Task: estimate the HSE06+D3 result for monoclinic PtS2Cl2 [C2/m] (+2.4% [010] uniaxial strain, lateral dimensions fixed) (remark: without LO-TO splitting).
Answer: ω_max(Γ) 481 cm⁻¹

Task: estimate the r2SCAN result for SrAuSb [P-6m2] (+1.6% uniaxial strain along [11-20], other dimensions held) (remark: without LO-TO splitting).
Answer: ω_max(Γ) 142 cm⁻¹

Q: What does PBEsol give for rhombohedral TlS3Cl [R3m] (remark: without LO-TO splitting)?
A: The ω_max(Γ) is 539 cm⁻¹.

Task: estimate the LDA result for cubic copper selenophosphate (Cu3PSe4) [P-43m] (remark: without LO-TO splitting).
Answer: ω_max(Γ) 312 cm⁻¹

Task: estimate the SevenNet-0+D3(BJ) (machine-learned potential) result for monoclinic TlAgRb2I4 [P2/m] (remark: without LO-TO splitting).
Answer: ω_max(Γ) 93 cm⁻¹

In the lab, unstrained Mg2Si (Fm-3m) shows a highest zone-centre phonon of 266.9 cm⁻¹ (300 K, infrared-active TO mode).
Q: What does r2SCAN give for cubic magnesium silicide (Mg2Si) [Fm-3m] ((110) plane strained biaxially by +3%, remaining dimensions unchanged) (remark: without LO-TO splitting)?
A: The ω_max(Γ) is 270 cm⁻¹.

Task: estimate the HSE06 result for orthorhombic CdSr2Si [Amm2] (remark: without LO-TO splitting).
Answer: ω_max(Γ) 223 cm⁻¹

Task: estimate the HSE12 result for rhombohedral BiAuTe2 [R-3m] (in the unit cell of InBiTe2) (remark: without LO-TO splitting).
Answer: ω_max(Γ) 91 cm⁻¹